Calculated properties

Task: estimate the PBE+D3 result for orthorhombic Zn₄Te₂SSe (Amm2, No. 38).
Answer: calculated VBM–CBM gap 0.87 eV

Task: estimate the DFT (LDA) result for ZrTi2N3 (C2/m) (+2.4% biaxial strain in the (010) plane).
Answer: calculated VBM–CBM gap 0.00 eV

Task: estimate the HSE03 result for monoclinic LuNbO₄ (P2₁, No. 4).
Answer: calculated VBM–CBM gap 3.95 eV

Q: What does DFT-PBEsol give for cubic Cs₂CdPbH₆ (Fm-3m, No. 225)?
A: The theoretical density is 5.781 g/cm^3, the mean nearest-neighbour (NN) spacing is 2.288 Å, the lattice constant a is 8.792 Å and the H-site bond length averaged over the 2 nearest neighbours is 2.198 Å.

Q: What does DFT-PBE give for rhombohedral Ti₆NbN₇ (R-3m, No. 166) (-0.75% uniaxial strain along [0001])?
A: The density of states N(E) averaged over approximately E_F ± 0.4 eV is 0.431 states/eV per atom, the ΔE vs. the undeformed cell is 0.715 meV/atom and the applied uniaxial stress (σ > 0 for tension) is -2.872 GPa.

Q: What does DFT-PBE give for tetragonal Al₂BiAs (P-4m2, No. 115)?
A: The isotropic shear modulus μ (Hill approximation) is 29.02 GPa, the E_Hill is 72.98 GPa, the C11 is 94.32 GPa, the C12 is 20.59 GPa, the C13 is 36.07 GPa and the C33 is 77.24 GPa.

Task: estimate the DFT-PBE result for olivine-type Mg₂SnS₄.
Answer: distance from Sn to its farthest first-shell neighbor 2.432 Å

Task: estimate the BLYP result for hexagonal PbHfSi₃O₉ (P-6c2, No. 188).
Answer: formation enthalpy -2.79 eV/atom

Q: What does DFT-r2SCAN give for tetragonal Fe₂PdZn (P4/mmm, No. 123) (remark: not the ground state; doubtful: the average over energy may be far from the value at the Fermi level itself, and can even change the other way)?
A: The density of states N(E) averaged over approximately E_F ± 0.4 eV is 0.864 states/eV per atom.

Task: estimate the DFT-PBE result for orthorhombic Ta₇TiC₈ (Pmmm, No. 47).
Answer: calculated VBM–CBM gap 0.00 eV

Task: estimate the PBE+rVV10L result for 4H-Ge (P6₃/mmc, No. 194) (+2.25% biaxial strain in the (0001) plane).
Answer: average volume per atom 24.8 Å^3/atom
In experiments on unstrained Ge (Fd-3m), the volume is 22.64 Å³/atom (298 K, diffraction).

Q: What does DFT-HSE06 give for orthorhombic TaNb₂BiO₁₀ (Amm2, No. 38)?
A: The calculated direct band gap is 3.033 eV.